Simulation summary

Measurements on YTaO4 (P2/c) find an optical gap of 5.1 eV (at an unstated temperature, from absorption and luminescence, on a powder). At the HSE06 level, Na_Ta in M'-yttrium orthotantalate (P2/c) (with 12.5% sodium) shows a computed widest gap near the Fermi level of 2.566 eV, a computed gap between filled and empty levels of 2.424 eV, a net spin moment of the cell of 4 μB and a largest spin moment on one atom of 0.845 μB.